Computed values

crystal & symmetry & system & theory & remark & calculated widest gap near the Fermi level [eV] & calculated gap between filled and empty levels [eV] & observed \\
\hline
InGeTe$_{3}$ & - & sheet & r2SCAN meta-GGA & - & 1.292 & 1.292 & - \\
Sr$_{3}$GeSe$_{4}$ & #31 & neutral missing Sr atom (VSr) (site 1 of 2), 32-atom cell & MN15 & - & 2.856 & 2.856 & - \\
Cs$_{2}$SnCl$_{2}$At$_{2}$ & #139 & Bi at the Sn position (BiSn), 1 in 5 & SG4 & - & 1.256 & 0.000 & - \\
K$_{2}$H$_{6}$PbO$_{6}$ & #148 & In at the Pb position (InPb), 1 in 4 & r2SCAN meta-GGA & - & 2.756 & 0.000 & - \\
Ca2BiSbO6 & R3 & - & HSE06 hybrid DFT & - & 3.644 & 3.644 & - \\
Al6NAsSb4 & C2 & Bi substituting for Sb (site 1 of 4), 1 in 16 & PBE0 & doubtful & 0.919 & 0.919 & - \\
ordered Sb$_{2}$Se$_{0.5}$Te$_{2.5}$ & - & neutral missing Te atom (VTe) (site 2 of 3) in a sheet, 20-atom cell & HSE06@PBE & - & 0.421 & 0.421 & - \\
PbBiO$_{2}$Cl & #11 & - & HISS & - & 3.625 & 3.625 & PbBiO2Cl (alloy, I4/mmm): band gap 2.55 eV (optical absorption edge) \\